| compound | space group | system | functional | remark | result | experiment |
|---|---|---|---|---|---|---|
| PdNi7Si8 | Cm, No. 8 | -2% biaxial strain in the (001) plane | GGA-PBEsol | - | theoretical VBM–CBM gap 0.00 eV | - |
| InGaAlSb3 | Imm2, No. 44 | - | PET-MAD-S 1.6 (machine-learned potential) | - | atomic volume 31.1 Å3/atom | - |
| V2Mo2O11 | R-3m, No. 166 | - | DFT-LDA | - | electron effective mass m* 0.59 m0 | - |
| TaW7 | Cmmm, No. 65 | - | GGA-PBEsol | - | atomic volume 15.9 Å3/atom | - |
| strontium hafnate | R3m, No. 160 | - | LDA (VWN) | - | electron effective mass m* 0.48 m0 | - |
| zinc metastannate | R3m, No. 160 | - | rev-vdW-DF2 | without LO-TO splitting | highest Γ-point phonon frequency 559 cm⁻¹ | - |
| TaW2 | Fmmm, No. 69 | +0.75% biaxial strain in the (001) plane | r²SCAN | - | electronic DOS in a window of about ±0.2 eV centered on the Fermi energy 0.443 states/eV per atom; mean magnitude of the group velocity on the Fermi surface 7.526 10⁵ m/s; energy difference ΔE with respect to the unstrained lattice 2.394 meV/atom; mean in-plane stress σ∥ (positive = tensile) 2.990 GPa | - |
| CrNbN2 | R-3m | - | DFT-LDA | - | net spin moment 0.41 μB per atom | - |
| InGa3Se2S2 | P3m1, No. 156 | at 6 GPa | PBE+D3(BJ) | doubtful | average high-frequency dielectric constant 8.339; isotropically averaged refractive index n(λ → ∞) 2.888 | - |
| zinc-blende ScN | F-43m | - | GGA-PBE | - | compression modulus 141 GPa | ScN (Fm-3m): bulk modulus = 221 GPa (powder, synchrotron XRD in a diamond anvil cell to 53.9 GPa) |
| CoNiSi2 | Pmc21, No. 26 | -1.6% biaxial strain in the (001) plane | GFN1-xTB (tight binding) | - | atomic volume 12.8 Å3/atom | - |
| TaSiCSn | Pmm2, No. 25 | -1.5% uniaxial strain along [001], other dimensions held | GGA-PBEsol | - | electronic DOS in a window of about ±0.2 eV centered on the Fermi energy 0.638 states/eV per atom | - |